r²SCAN run on HoMn2Al2C in P4/mmm (remark: 4f moments left out) finished: maximum magnetic moment on an individual atom = 1.45 Bohr magnetons, saturation magnetic polarisation J_s = 0.00 T, spin polarization ratio at the Fermi energy (absolute value) = 0.00 %, E(lowest non-FM order) − E(FM) = -12 meV per magnetic atom
r²SCAN run on YCuSi in P63/mmc, (11-24) surface finished: vacuum work function = 3.67 eV
r2SCAN+U run on Mg4V2O9 in P-3c1 finished: magnetic moment = 0.00 μB/atom
r²SCAN run on geikielite (MgTiO3) in R-3 finished: ρ_calc = 3.90 g/cc, cohesive energy of the solid = 6.22 eV atom⁻¹; vs experimental value: density = 3.976 g/cm³ (geikielite, single crystal, natural mineral, may contain a little Fe, specific gravity)
r²SCAN run on Sc6Fe2In in Immm finished: mean atomic volume = 21.0 Å³/atom
r2SCAN+U run on BaNi4O8 in R-3m finished: G = 46 GPa, Young's modulus = 119 GPa
the RPA on the bulk modulus (on r2SCAN's orbitals) run on Mg8ZnN6 in P6_3/mcm finished: random phase approximation (RPA) bulk modulus B = 117.4 GPa
HSE06 run on ordered GaAs0.875P0.125 in F-43m finished: mean atomic volume = 22.6 Å³/atom
HSE06 run on Na2MnSnS4 in I-4 finished: E_f = -1.01 eV atom⁻¹
optB86b-vdW run on Bi2GeTe4 in R-3m finished: ρ_calc = 7.33 g/cc, energy relative to the most stable decomposition products = 4 meV atom⁻¹; vs experimental value: density = 7.512 g/cm³ (trigonal, calculated from X-ray cell)
r²SCAN run on Gd2ZrO5 in Cmcm finished: magnetic moment = 0.00 μB/atom
derived from DFT (r2SCAN) run on Zn2As2O7 in C2/c finished: r2SCAN mean-field band gap underlying one-shot GW = 2.88 eV
r2SCAN+U+rVV10 run on crednerite (CuMnO2) finished: E(lowest collinear) − E(spin spiral) = 0.0 meV per magnetic atom, deviation from collinearity of the nearest mutually rotated spins in the spin spiral = 0.00 °, spin rotation per unit length along the spiral propagation direction = 0 ° per nm
r2SCAN+rVV10 run on Zn3MnS4 in P3m1, (11-21) face (remark: may be polar) finished: surface energy σ = 0.87 J m-2
r²SCAN run on Nb6PdPt in Pm-3 finished: magnetic moment = 0.00 μB/atom
r²SCAN run on YIn(PO4)2 in I-4m2 finished: ρ_calc = 4.73 g/cc, energy relative to the most stable decomposition products = 28 meV atom⁻¹, cohesive energy of the solid = 5.75 eV atom⁻¹
spin-polarised G₀W₀@HSE06 run on Zn2V3O8 in P6_3mc finished: height of the lowest empty d state above the conduction band bottom from one-shot GW on top of HSE06 = 0.00 eV
r²SCAN run on LiPtZn3 in Cmcm, (001) face finished: vacuum work function = 4.04 eV
r²SCAN run on Ti5GeSi2 in I4/mcm finished: E_f = -0.75 eV atom⁻¹
r²SCAN run on Ni5GaP in P4/mmm finished: G = 100 GPa, Young's modulus = 257 GPa
r²SCAN run on Mg5Rh6Sb in Immm, (100) face finished: vacuum work function = 4.32 eV
r²SCAN run on NaBaAs in P-62m finished: bulk modulus = 33 GPa
r²SCAN run on Hf3Zr2Ni2 in C2/m, (11-2) face, no spin finished: vacuum work function = 3.90 eV
r²SCAN run on HfTa2B4 in Immm, (107) face finished: surface energy σ = 3.68 J m-2
r²SCAN run on FeCo3Ge in Cmcm, (001) face finished: surface energy σ = 2.02 J m-2
AFQMC on cohesion (with the RPA's size correction) run on BaMg2O3 in Cmc2_1 finished: AFQMC cohesive energy = 5.07 eV atom⁻¹, relative correlation contribution to the cohesive energy = 33 %
r²SCAN run on MgZnSi2As4 in I-4 finished: mean atomic volume = 22.4 Å³/atom
r²SCAN run on As2TeSe2 in C2/m finished: E_f = -0.08 eV atom⁻¹
PBEsol run on Hf3Fe2Si3 in Cmcm, (041) face, no spin finished: surface energy σ = 2.26 J m-2
HSE06 run on MgGa2Se4 in I-4 finished: calculated minimum direct energy gap = 2.91 eV, calculated SOC-corrected band gap = 2.77 eV; vs experimental value: band gap = 2.96 eV (defect chalcopyrite-like, tetragonal, powder, 300 K, UV-Vis-NIR diffuse reflectance)
r2SCAN+rVV10 run on In3Se in R-3m finished: E_f = -0.28 eV atom⁻¹
r²SCAN run on NbPt6Ga in P4/mmm finished: bulk modulus = 249 GPa